crystal & space group & system & method & remark & result & measured \\
\hline
triclinic C8H8O2Te2 & P-1, no. 2 & - & PBEsol & doubtful: it includes the strain energy of another functional's geometry & formation energy -0.06 eV/atom & - \\
orthorhombic Hf2RuPdP2 & Ama2, no. 40 & - & WC & doubtful: it includes the strain energy of another functional's geometry & energy relative to the I-42d order 4.911 meV/atom & - \\
monoclinic BF2 & P21/c, no. 14 & under an applied pressure of 1 GPa & r2SCAN+D3(BJ) & - & volume 11.7 Å³/atom & BF2 (P21/c) at ambient pressure: volume 14.07 Å³/atom (diffraction) \\
GeCl3 & R-3 & at 1 GPa & evGW0@r2SCAN & - & calculated band gap 6.93 eV & - \\
monoclinic Fe6PtPd & C2/m, no. 12 & C2/m atomic arrangement & r²SCAN & doubtful: it relaxed to a cell whose proportions differ from the given one's by over 8% & volume 13.0 Å³/atom & - \\
tetragonal silver gallium sulfide (AgGaS2) & I-42d, no. 122 & lattice fixed to that of AgGaSe2 & PBEsol & - & mean electron effective mass 0.09 m_e & - \\
Ir3CuAl4 & I4/mmm & I4/mmm order with 50% unlike pairs & WC & - & density of states within about 0.4 eV of the Fermi level 0.260 states/eV per atom & - \\
monoclinic Ca2ZrSnO6 & Pm, no. 6 & - & SevenNet-l3i5 (machine-learned potential) & - & lowest optical phonon at the zone centre (negative if imaginary) 45.12 cm⁻¹ & - \\
modified spinel magnesium orthosilicate & - & +3.6% equibiaxial strain in (001) & rigid-ion Morse (force field) & - & energy relative to the unstrained cell 21.90 meV/atom; mean in-plane stress, positive in tension 9.157 GPa & - \\
tetragonal Sc3Cu2Hg & P4/mmm, no. 123 & - & r²SCAN & - & bulk modulus 93 GPa & - \\
cubic Fe4PtPd & F-43m, no. 216 & parallel spin alignment & PBEsol & - & density of states within about 0.2 eV of the Fermi level 0.792 states/eV per atom; largest spin moment on one atom 2.298 μB & - \\
cubic Cu7Cd & Fm-3m, no. 225 & - & PET-OMAD-S (machine-learned potential) & - & formation energy 0.06 eV/atom & - \\
SiH8 & I-4m2 & at 0.5 GPa & LDA & without LO-TO splitting & highest zone-center phonon frequency 4053 cm-1 & - \\
NpB2Ge & R-3m & - & MVS & - & net magnetic moment 0.85 μB/atom & - \\
cubic WCo7 & Fm-3m, no. 225 & +1% equibiaxial strain in (001) & HSE06 & - & density of states within about 0.2 eV of the Fermi level 0.451 states/eV per atom; spin polarisation near the Fermi level 50.12 %; largest spin moment on one atom 1.905 μB & - \\
Mo2S2SeTe & P21/m & - & PBEsol & - & mean distance from the Mo site to its 6 nearest neighbours 2.527 Å & - \\
CrB-type manganese monoboride & - & +3% equibiaxial strain in (001) & r²SCAN & doubtful & volume 8.8 Å³/atom & unstrained MnB (Pnma): volume 8.58 Å³/atom (diffraction) \\
BaCaAg2As2 & P-3m1 & +1.5% uniaxial strain along [11-20] & r²SCAN & - & calculated band gap 0.18 eV & - \\
tetragonal Pt5Zn & P4/mmm, no. 123 & - & LDA & - & volume 14.5 Å³/atom & - \\
monoclinic Ta4InGa & C2/m, no. 12 & - & r²SCAN & - & volume 18.1 Å³/atom & - \\
rhombohedral Mg2In3MnS8 & R-3m, no. 166 & under an applied pressure of 0.5 GPa & r²SCAN & - & lattice constant a 7.566 Å; lattice constant c 18.28 Å; density 3.872 g/cm³; mean distance to the nearest neighbour 2.482 Å; shortest distance from S to its first shell of neighbours 2.430 Å; longest distance from S to its first shell of neighbours 2.619 Å & - \\
rhombohedral In2Al3NSb4 & R3m, no. 160 & lattice fixed to that of In2Ga3NSb4 & r²SCAN & - & density of states within about 0.2 eV of the Fermi level 0.123 states/eV per atom & - \\
monoclinic C6H9N3S2 & P21, no. 4 & -1.5% equibiaxial strain in (001) & LDA & - & mean electron effective mass 1.90 m_e & - \\
monoclinic Ag2ZnSiS2Se2 & C2, no. 5 & - & r²SCAN & - & mean electron effective mass 0.18 m_e & - \\
monoclinic C12H16CdN2Se8 & C2/m, no. 12 & - & r2SCAN+D3(BJ)-ATM & - & hole mass (harmonic mean over directions) 1.766 m_e & - \\
hexagonal NbMo3S2Se6 & P-6m2, no. 187 & - & rev-vdW-DF2 & - & volume 20.2 Å³/atom & - \\
trigonal Ge2Ga2Te5 & P-3m1, no. 164 & +1% equibiaxial strain in (0001) & r2SCAN+rVV10 & - & volume 27.1 Å³/atom & - \\
trigonal Ta2CrGe3C6 & P3m1, no. 156 & - & r²SCAN & - & net magnetic moment 0.21 μB/atom & - \\
Li3AuI4 & Amm2 & - & PBEsol & - & formation energy -1.03 eV/atom & - \\
orthorhombic InBPSb & P2221, no. 17 & - & optPBE-vdW & doubtful: it relaxed to a cell whose proportions differ from the given one's by over 8% & density of states within about 0.2 eV of the Fermi level 0.352 states/eV per atom & - \\
tetragonal FePd5Sb & P4/mmm, no. 123 & -0.75% uniaxial strain parallel to [110] & r²SCAN & - & density of states within about 0.4 eV of the Fermi level 0.389 states/eV per atom; largest spin moment on one atom 3.569 μB & - \\
orthorhombic PtNi & Pmmn, no. 59 & +1% uniaxial strain parallel to [001] & PBEsol & - & density of states within about 0.2 eV of the Fermi level 1.546 states/eV per atom; spin polarisation near the Fermi level -55.46 %; largest spin moment on one atom 0.734 μB; magnetocrystalline anisotropy (positive for an easy axis) 0.591 meV/atom; magnetocrystalline anisotropy per volume (positive for an easy axis) 7.309 MJ/m³; orbital moment of the most magnetic element 0.023 μB & unstrained Ni0.5Pt0.5 (alloy, Fm-3m): ordered moment 0.28 μB (for Ni, magnetic diffuse neutron scattering) \\